In the lab, unstrained WSi2 (I4/mmm) shows a volume of 13.48 Å³/atom (diffraction). With revPBE, we obtain for tetragonal WSi2 (I4/mmm) (+2.4% uniaxial strain along [110]) an average volume per atom of 14.1 Å^3/atom.

Calculations on Ba2TiSnO6 (P4/mmm, #123) ((001) biaxial strain, ε = -1%) with DFT (PBEsol) yield an average volume per atom of 13.2 Å^3/atom.

With DFT (PBEsol), we obtain for YScInN3 (P3m1, #156) an average volume per atom of 12.7 Å^3/atom.

Calculations on B3NPAs (Cm, #8) (P = 10 GPa) with r2SCAN meta-GGA yield an average volume per atom of 9.9 Å^3/atom.

Calculations on WCu (R-3m, #166) with DFT (PBE) yield an average volume per atom of 14.5 Å^3/atom.

When unstrained ZnCr2S4 (Fd-3m) is measured, the volume is 17.78 Å³/atom (diffraction). With CHGNet 0.3.0 (machine-learned potential), we obtain for spinel zinc thiochromite ((001) biaxial strain, ε = -1.6%) an average volume per atom of 17.7 Å^3/atom.

Calculations on Sn2GeSiO8 (Cmm2, #35) ((001) biaxial strain, ε = -1%) with DFT (PBE) yield an average volume per atom of 10.5 Å^3/atom.

Calculations on GaAl2PAs2 (P3m1) with DFT (PBE) yield an average volume per atom of 22.7 Å^3/atom.

With PET-OMAD-S (machine-learned potential), we obtain for ordered Ga0.5In0.5Sb (P3m1, #156) an average volume per atom of 31.5 Å^3/atom.

With PBE+D3(BJ), we obtain for WSSe (P-3m1) an average volume per atom of 18.6 Å^3/atom.

As measured, CsF (Fm-3m) has a volume of 27.11 Å³/atom (diffraction). With PET-OMat-S (machine-learned potential), we obtain for NaCl-type cesium fluoride an average volume per atom of 28.6 Å^3/atom.

Calculations on ordered InP0.5As0.5 (R3m, #160) ((0001) biaxial strain, ε = +3%) with PET-OMat-S (machine-learned potential) yield an average volume per atom of 29.3 Å^3/atom.